Computed values

Crystal, Symmetry, experiment, Method, Remark, Result
monoclinic dicopper tin trisulfide, -, -, PBE+D3, without LO-TO splitting, highest zone-center phonon 349 cm⁻¹
iodargyrite (silver(I) iodide), -, formation enthalpy -14.9 kcal/mol (hexagonal), OFR2, -, formation energy -0.23 eV per atom
sodium trihydrogen selenite, P21/c, "formation enthalpy -1316.6 kJ/mol (single crystal, 298.15 K, solution/reaction calorimetry)", r2SCANh, -, formation energy -1.07 eV per atom
ilmenite NiTiO3, R-3, -, PBE+U, the highest of several in any direction, LO phonon at Γ 745 cm⁻¹
MnP-type NiSi, Pnma, "a = 5.186, b = 3.331, c = 5.625 Å (powder X-ray diffraction, on the paper's own axes)", PBEsol, -, lattice constant a 5.099 Å; lattice constant b 3.359 Å; lattice constant c 5.513 Å
cubic perovskite potassium manganese trifluoride, Pm-3m, -, revPBE, -, formation energy -2.51 eV per atom
eta-Ni3Ti, P63/mmc, "a = 5.09, c = 8.29 Å (DO24)", r2SCAN0, -, lattice constant a 5.004 Å; lattice constant c 8.186 Å
TiCl4, P21/c, "volume 29.62 Å³/atom (150 K, diffraction)", "PET-OMat (a learned potential that was trained on PBE), at its own relaxed structure and not DFT's", -, volume 38.6 Å³ per atom